Calculated properties

compound & symmetry & system & functional & remark & volume per atom [Å³/atom] & experiment \\
\hline
AlFeGe & I4mm & - & r2SCAN meta-GGA & - & 13.0 & - \\
CdHg3S4 & Pmm2 & - & DFT (PBEsol) & - & 25.3 & - \\
A15-type V₃Ge & - & uniaxial [110] strain of -1.5% & r2SCAN meta-GGA & - & 13.2 & unstrained V3Ge (Pm-3n): volume 13.61 Å³/atom (diffraction) \\
Bi₄RuBr₂ & I4/m & (110) in-plane biaxial strain of +1% & r2SCAN+D3(BJ) & doubtful: the cells may differ in a second way, such as a distortion that only some of them made, so their differences needn't come from the stated change & 31.6 & - \\